PBE0@PBE run on Pb3SSe2 (Immm), (010) surface, 9.1 Å film finished: electron affinity χ = 3.16 eV
DFT (PBEsol) run on C54 titanium disilicide(001) slab, 10.7 Å film finished: electron work function = 3.75 eV [experiment: TiSi2 (Fddd): work function 4 eV (approximate mid-value of reported values)]
r2SCAN meta-GGA run on In2 N1 Sb1(11-20) slab (#160), 5.8 Å film (remark: doubtful) finished: electron work function = 4.58 eV
r2SCAN meta-GGA run on Nb3 P4 Ta1 (#6), neutral Nb monovacancy (V_Nb) (site 2 of 3), 32-atom cell, from the pure elements (remark: doubtful: it includes the strain energy of another functional's geometry) finished: formation enthalpy = 2.40 eV
DFT (PBEsol) run on Hf1 O8 Ti2 Zr1 (#6), neutral Ti monovacancy (V_Ti) (site 1 of 2), 24-atom cell finished: total spin magnetic moment of the cell = 2 μ_B
DFT-LDA run on TiCoCu2 (Pmmm), (110) surface, 4.3 Å film finished: spin polarization near the Fermi level = -23.78 %
PW91 run on L12 Ag3In(111) slab, 14.7 Å film (remark: doubtful) finished: electronic DOS in a window of about ±0.2 eV centered on the Fermi energy = 0.448 states/eV per atom
HSE06@PBE run on Pb4 Sn1 Te5 (#12) finished: calculated largest gap near EF = 0.716 eV, calculated HOMO-LUMO gap = 0.716 eV [experiment: Pb0.8Sn0.2Te (alloy, Fm-3m): band gap 0.21 eV (300 K, p-type, near-surface region, from extrapolation of capacitance curve, electrolyte capacitance-voltage)]
DFT-LDA run on ZrTiN2 (R-3m) finished: unit-cell parameter a = 3.085 Å, unit-cell edge length c = 15.06 Å
DFT-LDA run on NbS2 (P63/mmc), sheet, 2 layers finished: electron work function = 6.38 eV
r2SCAN meta-GGA run on Al5 Cu1 Mo2 (#123) finished: unit-cell parameter a = 3.756 Å, unit-cell edge length c = 8.215 Å
r2SCAN meta-GGA run on As2 Hf1 Ni4 (#136), neutral Ni-on-Hf antisite (Ni_Hf), 28-atom cell, from the pure elements finished: formation enthalpy = 2.49 eV
DFT-LDA run on Al3 Ni2 Ti1(10-10) slab (#164), 7.2 Å film finished: electron work function = 4.33 eV
PBE0@PBE run on chalcopyrite magnesium silicon nitride(110) slab, 8.1 Å film finished: calculated smallest direct gap = 4.719 eV [experiment: MgSiN2 (Pna21): smallest direct gap 6.35 eV (film, optical transmittance)]
DFT (PBE) run on CrNbC2 (R-3m), neutral C vacancy, 28-atom cell finished: mean outward relaxation of the nearest neighbours around the defect = 0.147 Å, maximum atomic displacement in the host lattice = 0.211 Å
DFT (PBE) run on alpha-ThSi2-type lanthanum disilicide(100) slab, 6.5 Å film finished: surface energy γ = 1.01 J/m2
BLYP run on 4H-silver (#194), Pt on a lattice site (Pt_Ag) (site 1 of 2), 25% Pt finished: electronic DOS in a window of about ±0.4 eV centered on the Fermi energy = 0.373 states/eV per atom
DFT (PBEsol) run on As1 In4 N1 P2 (#111) finished: energy of mixing ΔE_mix (reference states: In4AsP3 and In4AsN3, both in space group P-43m) = 49.07 meV atom⁻¹
DFT (PBE) run on Mo2 Se3 Te1 (#156), Cl substituting for Se (Cl_Se) (site 1 of 6), 5.56% Cl (remark: doubtful) finished: total spin magnetic moment of the cell = 0.243 μ_B, largest local spin magnetic moment μ_spin = 0.066 μ_B
DFT (PBEsol) run on NiPt (C2/m), (100) surface, 13.1 Å film finished: magnetic moment = 0.57 μB per atom
DFT (PBE) run on HfTa3C4 (Pm-3m) (remark: doubtful) finished: electronic DOS in a window of about ±0.4 eV centered on the Fermi energy = 0.321 states/eV per atom
r2SCAN meta-GGA run on NaCl-type strontium selenide(110) slab, 8.8 Å film finished: surface energy γ = 0.80 J/m2
DFT (PBE) run on monoclinic aluminum niobate(100) slab (#12), 11.6 Å film finished: ionisation energy = 7.85 eV
RPBE run on Be3 S1 Se3 Zn1 (#160) finished: me* = 0.40 m_e